Computed values

TiGaB (P6̄m2) by HISS → N(E) within ~0.4 eV of EF 0.143 states/eV per atom
Nb₄Rh₄Sn₃Sb (P4̄3m), (111)-plane biaxial strain: -0.5% by PET-OMat-S (machine-learned potential) → E_strain 0.718 meV atom⁻¹, average in-plane stress (σxx + σyy)/2 (tensile > 0) -1.233 GPa
Bi2Te3-type In₂Te₃ (R3̄m), uniaxial [0001] strain of +1.2% by HSE06+D3(BJ) → mean atomic volume 29 Å3/atom; vs lab value: unstrained In2Te3 (F-43m): volume 35.18 Å³/atom (diffraction)
ordered Cs₀.₅K₁.₅Pb₂O₃ (R3) by DFT-r2SCAN → E_f -1.4 eV per atom
spinel Mg₂GeO₄, (001)-plane biaxial strain: -2% by DFT-PBEsol (remark: without LO-TO splitting) → ω_max(Γ) 768 cm-1; vs lab value: unstrained Mg2GeO4 (Fd-3m): highest zone-centre phonon 777 cm⁻¹ (powder, Raman)
ordered AlSCl₀.₅Br₀.₅ (Cm), (010)-plane biaxial strain: +1.2% by HSE06+D3 → mean atomic volume 27 Å3/atom
TaWMo₂N₄ (Amm2) by PET-OMat-S (machine-learned potential) → lowest zone-centre optic mode frequency (negative when imaginary) 130.5 cm-1
Ag₂Au₃Zn (P4/mmm), in the Ag₂Pd₃Zn lattice by DFT-HSE06 → lowest zone-centre optic mode frequency (negative when imaginary) 69.32 cm-1